1. beta1-NiZn [P4/mmm]: WC computed band gap 0.00 eV
2. orthorhombic BaCl2, (010)-oriented surface, 9.4 Å thick layer: HSE06@PBE computed band gap 6.34 eV
3. Sr2NF, (11-20)-oriented slab, film thickness ~8 Å, {110}-oriented with respect to the parent cubic axes, Cl in place of the outermost F: PBE+D3(BJ) computed band gap 0.77 eV
4. rutile ZnF2 [P42/mnm]: DFT (PBEsol) computed band gap 3.35 eV; vs experiment: band gap 7.0 eV
5. ordered Hf0.2Zr0.8O2 [I4/m, No. 87]: DFT (PBE) computed band gap 3.28 eV
6. InN, (10-10)-oriented surface, 15.3 Å thick layer: HSE06 hybrid DFT computed band gap 0.82 eV; vs experiment: bulk InN (P63mc): band gap 0.7 eV (approximate)
7. P2Se3 [P21/c], sheet, 2 layers: r²SCAN+D3(BJ) computed band gap 1.87 eV
8. Ge2SbBiS5 [P3m1], sheet, 1 layer: HSE06@PBE computed band gap 1.09 eV
9. PdAg3 [Pm-3m, No. 221], (111)-oriented surface, 9.4 Å thick layer: RPBE computed band gap 0.00 eV
10. 2H-WTe2 [P6_3/mmc, No. 194], isolated sheet, 3 monolayers: rVV10 computed band gap 0.93 eV; vs experiment: WTe2 (1T' monolayer, Pmn21): band gap 0.06 eV (monolayer, film, doped, ARPES)
11. VTiS4 [P2/m, No. 10], isolated sheet, 2 monolayers: LDA (VWN) computed band gap 0.00 eV
12. ordered Cd0.25Zn0.75O [Pm, No. 6]: revPBE+D3(BJ) computed band gap 0.41 eV; vs experiment: Cd0.25Zn0.75O (alloy, P63mc): band gap 2.46 eV (film, near-band-edge luminescence)